First-principles data

DD-r²SCANH run on Pb2HgSnS4 (R-3m) finished: theoretical smallest valence-to-conduction band gap at the same k-point = 0.707 eV
r²SCAN+D3(BJ) run on C8H8OS2 (P-1), +1% biaxial strain in the (001) plane finished: hole conductivity effective mass (directional harmonic mean) = 4.249 m₀, ΔE vs. the undeformed cell = 0.086 meV atom⁻¹, average in-plane stress (tensile positive) = 0.200 GPa
HSEsol run on RbTlSc2S4 (P-6m2) finished: average volume per atom = 23 A^3/atom
SevenNet-0 (machine-learned potential) run on BaBiSe2F (P4/nmm) (remark: without LO-TO splitting) finished: maximum zone-center phonon frequency (no LO-TO splitting) = 264 1/cm
r2SCAN run on Li2CdSiSe2Te2 (Fmm2) finished: heat of formation = -0.8 eV per atom
HSE06 run on Sr2P2O5 (Immm), on the lattice of Sr2B2O5 finished: theoretical electronic band gap = 0.0 eV
HSE06 run on Rh5GaP (P4/mmm) finished: min. optical phonon freq. at Γ (imag. as negative) = 104.5 1/cm
MVS run on Zr2TiSn2Se10 (P3m1) finished: hole conductivity effective mass (directional harmonic mean) = 0.224 m₀
r²SCAN+D4 run on carbon dioxide (Pbcn), at 1 GPa finished: conduction-band effective mass = 0.71 m₀
PBEsol run on CoNiCu3 (Cm), +1.8% shear strain between [001] and [010] finished: density of states within about 0.4 eV of the Fermi energy = 0.704 states/eV per atom, spin polarization near E_F = -47.76 %, maximum local spin moment = 1.639 μB, ΔE vs. the undeformed cell = 1.287 meV atom⁻¹, τ_shear = 2.084 GPa
r²SCAN+D3(BJ) run on arsenic(III) sulfide (Pnma) (remark: doubtful) finished: hole conductivity effective mass (directional harmonic mean) = 1.137 m₀
HSE06+D3 run on C12H8AgN5O3 (C2), at 3 GPa finished: theoretical electronic band gap = 3.1 eV
HSE06 run on Cd8Al (I4/mmm) finished: density of states within about 0.2 eV of the Fermi energy = 0.297 states/eV per atom
r2SCAN run on LaFeSn2 (Cmcm) finished: average volume per atom = 25 A^3/atom
LDA run on RbAgSiF6 (P312) finished: heat of formation = -2.9 eV per atom
r2SCAN run on Ba3RhC3N3 (P6_3/m), at 6 GPa finished: unit-cell edge length a = 8.984 Å, lattice parameter c = 5.630 Å, ρ = 5.004 g/cc, mean nearest-neighbor separation = 1.720 Å, minimum first-shell coordination distance d_min of C = 1.227 Å, longest C–X distance (X = first-shell neighbor) = 1.227 Å [experimental value: Ba3RhC3N3 (P63/m) at ambient pressure: a = 9.233, c = 5.816 Å (293 K, synchrotron powder diffraction)]